Calculated properties

| Crystal | Symmetry | Functional | Remark | Theoretical band gap [eV] | experiment |
|---|---|---|---|---|---|
| NpBeB4 | No. 55 | r2SCAN meta-GGA | - | 0.0 | - |
| LuMn5Bi6 | No. 166 | r2SCAN meta-GGA | - | 0.0 | - |
| KSbO2 | No. 15 | DFT (PBE) | - | 2.0 | - |
| Os3Ir2Cu3 | No. 187 | r2SCAN meta-GGA | - | 0.0 | - |
| Ba4Fe4O9 | No. 65 | r²SCAN+U | - | 1.6 | - |
| Ho2Ir7 | R-3m | DFT (PBE) | 4f levels left out | 0.0 | - |
| SrPbBr4 | No. 2 | DD-RSH-CAM with spin-orbit coupling | - | 4.8 | - |
| α-AgF2 | Pbca | HSE06 hybrid DFT | - | 2.6 | band gap = 2.2 eV (alpha-AgF2, ceramic, spectroscopic ellipsometry) |